DFT results

We ran DFT-LDA on ordered HgS₀.₂₅Se₀.₇₅ (No. 156) and found that its calculated energy gap is 0.0 eV.
We ran GGA-PBEsol on Cs1 H3 Mn1 (No. 221) and found that its calculated energy gap is 1.3 eV.
Measurements on unstrained RuSb2 (Pnnm) find a band gap of 0.3 eV (powder, 300 K, thermal activation of conductivity). We ran GGA-PBEsol on marcasite-type RuSb₂ (biaxial ε∥ = +1.5%, (100) plane) (remark: doubtful: the gap is so narrow that the bands may be crossed or inverted) and found that its calculated energy gap is 0.0 eV.
When Ca3 Cd3 Sb4 (No. 111) (under 6 GPa) is calculated with HSE, the calculated energy gap is 1.2 eV.
We ran DFT-LDA on double perovskite Ba₂CaOsO₆ (biaxial ε∥ = +2.25%, (111) plane) and found that its calculated energy gap is 0.0 eV.
When Br4 Fe1 K1 (No. 123) is calculated with r²SCAN, the calculated energy gap is 0.9 eV.
When As1 O4 Sc1 (No. 82) is calculated with r²SCAN, the calculated energy gap is 5.2 eV.
When ordered Ge₀.₅Si₀.₅AsCl (No. 5) (biaxial ε∥ = +1.5%, (001) plane) is calculated with HSE06@PBE, the calculated energy gap is 1.5 eV.
When ordered Ge₀.₇₅Si₀.₂₅ (No. 115) is calculated with GGA-PBE, the calculated energy gap is 0.2 eV.
As measured, unstrained TiO2 (phase not stated) has a band gap of 3.2 eV (pure). When TiO2 (P6222) (+4.5% shear strain between [1-100] and [11-20]) is calculated with HSE, the calculated energy gap is 5.1 eV.
In experiments on In0.75Ga0.25P (P63mc), the band gap is 1.6 eV (nanostructure, 10 K, photoluminescence assigned to band-to-band emission). When ordered In₀.₇₅Ga₀.₂₅P (No. 25) (biaxial ε∥ = +3%, (001) plane) is calculated with GW (G₀W₀@PBE), the calculated energy gap is 1.0 eV.
When cubic perovskite PbZrO₃ is calculated with revPBE, the calculated energy gap is 2.4 eV.